DFT results

formula; space group; system; method; remark; result; measured
monoclinic InGa3N4; Pm; +2% uniaxial deformation along [010]; SCAN; -; average electron effective mass 0.13 m_0; -
Fe3Sn; Fm-3m; -; MACE-MPA-0 (machine-learned potential); -; "isotropic shear modulus μ (Hill approximation) 50.44 GPa; Young's modulus (Voigt–Reuss–Hill average) 137.0 GPa; elastic stiffness c11 190.9 GPa; elastic stiffness c12 146.0 GPa; elastic stiffness c44 85.89 GPa; isotropic Poisson ratio (VRH) 0.358"; -
cubic LiCdF3; Pm-3m; -; PET-MAD-S 1.6 (machine-learned potential); -; wavenumber of the lowest-lying optical phonon at the Brillouin zone centre (negative if imaginary) -78.52 cm-1; -
trigonal In3Al3N5P; P3m1; under biaxial strain of -0.75% in the (0001) plane; r²SCAN0; -; computed electronic band gap 0.45 eV; -
WMoAl10; P312; -; PBE+rVV10L; -; average DOS within approximately ±0.4 eV of the Fermi level 0.182 states/eV per atom; -
Cs4SnPI3; P-6m2; +0.5% uniaxial strain along [0001]; GGA-PBE; -; uniaxial stress σ (positive in tension) 0.230 GPa; -
monoclinic Ga3AlO6; Cm; +3.6% uniaxial deformation along [100]; GGA-PBE; doubtful; harmonic mean of the directional hole effective masses 3.527 m_0; -
monoclinic NbW3S7Se; Cm; +1% uniaxial deformation along [100]; PBE+D3(BJ); -; "lattice parameter a 25.03 Å; b lattice parameter 3.207 Å; unit-cell edge length c 5.557 Å; density 7.251 g cm⁻³; mean distance to the closest neighbouring atom 2.423 Å; shortest W–X distance (X in the first shell) 2.406 Å"; -
TaNbO5; I4mm; -; GGA-PBE; -; mean atomic volume 19.0 Å^3/atom; -
monoclinic CuAlI3Br; Cm; -; PBE+D3(BJ); -; mean atomic volume 29.4 Å^3/atom; -
cubic Ti3Sn; Pm-3m; -; r²SCAN; -; mean atomic volume 18.0 Å^3/atom; -
ZrTi3N4; Pm-3m; -; GGA-PBEsol; -; "lattice parameter a 4.316 Å; density 6.006 g cm⁻³; mean distance to the closest neighbouring atom 2.158 Å; shortest Ti–X distance (X in the first shell) 2.158 Å; largest Ti–ligand distance in the first coordination shell 2.158 Å"; -
tetragonal CaFCl; P4/nmm; under biaxial strain of -0.75% in the (001) plane; r²SCAN+D3(BJ); -; "total energy per atom referenced to zero strain 0.658 meV per atom; average of the two in-plane principal stresses (tension taken as positive) -0.679 GPa"; -
trigonal ZrSSe; P3m1; -; optB86b-vdW; -; formation enthalpy -1.54 eV per atom; -
cubic caesium lead bromide; Pm-3m; -; LAK; -; mean atomic volume 43.0 Å^3/atom; volume 40.45 Å³/atom (diffraction)
orthorhombic FeCoPtNi; Pmmm; [001], [010] shear strain component = +5.4%; GGA-PBE; -; "average DOS within approximately ±0.2 eV of the Fermi level 0.698 states/eV per atom; electron spin polarization in an energy window around E_F -46.03 %; largest on-site spin moment 2.874 Bohr magnetons"; -
rhombohedral PbIn2ZrO6; R32; -; HSE06@PBE; -; computed direct band gap 3.510 eV; -
NaMgHBr2; P2/m; -; SevenNet-0+D3(BJ) (machine-learned potential); -; formation enthalpy -1.24 eV per atom; -
β′-TaRu; -; -; GGA-PBEsol; -; mean atomic volume 15.5 Å^3/atom; volume 15.79 Å³/atom (diffraction)
trigonal CsRbHfF6; P3m1; -; GW (G₀W₀@PBE); -; computed electronic band gap 10.30 eV; -
MoSSe; P-6m2; P-6m2 order with 5% unlike pairs; PBE+D3(BJ); -; energy measured from that of the P-6m2 ordering with an unlike-pair fraction of 30% -0.915 meV per atom; -
rhombohedral CdSiN2; R3m; -; GGA-PBE; -; mean atomic volume 12.5 Å^3/atom; -
Pb3GeS4; P4/mmm; -; LDA; -; B_0 67 GPa; -
cubic strontium tin oxide; Pm-3m; under uniaxial strain of +2% in the [111] direction, other dimensions fixed; rigid-ion Morse (force field); -; "total energy per atom referenced to zero strain 4.457 meV per atom; uniaxial stress σ (positive in tension) 5.214 GPa"; -
cubic calcium metastannate; -; -; GW (G₀W₀@PBE); -; computed direct band gap 3.800 eV; -
monoclinic PdCo3Ge2Si2; Pm; -; GGA-PBEsol; -; "density 7.848 g cm⁻³; mean distance to the closest neighbouring atom 2.303 Å; lattice parameter a 5.310 Å; b lattice parameter 3.189 Å; unit-cell edge length c 6.056 Å; β (conventional cell) 90.83 °"; -
wurtzite lithium fluoride; -; -; GGA-PBE; -; computed direct band gap 7.608 eV; LiF (Fm-3m): band gap 13.6 eV (direct, at zone centre)
bcc elemental chromium; -; -; GGA-PBE; -; mean atomic volume 11.6 Å^3/atom; volume 11.99 Å³/atom (diffraction)
monoclinic HfWO5; C2; -; MACE-MPA-0 (machine-learned potential); -; wavenumber of the lowest-lying optical phonon at the Brillouin zone centre (negative if imaginary) 71.98 cm-1; -
monoclinic Y2TaNbO8; C2; -; GGA-PBEsol; -; mean atomic volume 12.1 Å^3/atom; -
tetragonal ScGaN2; P4/mmm; under uniaxial strain of -2.4% in the [100] direction, other dimensions fixed; HSE06; -; computed electronic band gap 0.58 eV; -
trigonal Pb4S2SeTe; P3m1; -; PET-OMat-S (machine-learned potential); -; B_0 30 GPa; -